First-principles data

Cu3Sc2InO6 [#12] was studied in DFT (PBEsol), where its total (electronic + ionic) dielectric constant equals 12.3.
Vac_Fe⁰ (next to 6 Fe and 2 Pt) in Fe7Pt [#229] (32-atom cell) was studied in HSE06 hybrid DFT, where its total spin magnetic moment of the cell equals 81.94 μ_B and its maximum atom-resolved spin moment equals 3.265 μ_B.
Within r2SCAN meta-GGA, a neutral Si vacancy (next to 2 Hf, 6 Si and 4 Ti) in HfTi3Ni3Si5 [Pm] (24-atom cell) is found to have an average outward relaxation of the first-neighbor shell around the defect of -0.019 Å and a maximum atomic displacement in the host lattice of 0.249 Å.
Xe_i⁰ in BaMgAgGa [#160] (32-atom cell) was studied in DFT (PBEsol), where its density of states within about 0.4 eV of the Fermi energy equals 0.590 states/eV per atom.
Ge_Sb (site 2 of 5) in Ga2Al4AsSb5 [#5] (1 in 15) was studied in r2SCAN+rVV10, where its substitution energy equals 0.96 eV.
Within r2SCAN meta-GGA, P_Se⁰ in CuGePSe [#160] (28-atom cell, from the pure elements) is found to have a defect formation energy of 0.65 eV.
The (100) surface of Rb2MgHF3 [Immm] (10.1 Å film) was studied in HISS+SOC (remark: doubtful: it includes the strain energy of another functional's geometry), where its surface energy σ equals 0.36 J m-2.
The (010) surface plane of TiWB2 [#26] (13.4 Å film) was studied in DFT (PBEsol), where its WF equals 4.58 eV.
Within DFT (PBEsol), Va_Cu⁰ in V6RhCu [#200] (32-atom cell, from the pure elements) is found to have a defect formation energy of 2.92 eV.
A (0001) film of Co2AlGe2 (about 9 Å thick (on the ordered crystal's own axes), with Ga for the outermost Ge) was studied in rVV10, where its density of states within about 0.2 eV of the Fermi energy equals 0.732 states/eV per atom.
Within HSE06+D3(BJ), Al2Se3 [#36] is found to have a cell volume per atom of 21.7 A^3/atom. Experimentally, Al2Se3 (Cc) has a volume of 24.63 Å³/atom (diffraction).
The (100) surface plane of MgCo4Ge6 [#121] (9.1 Å film) was studied in DFT (PBEsol), where its WF equals 4.55 eV.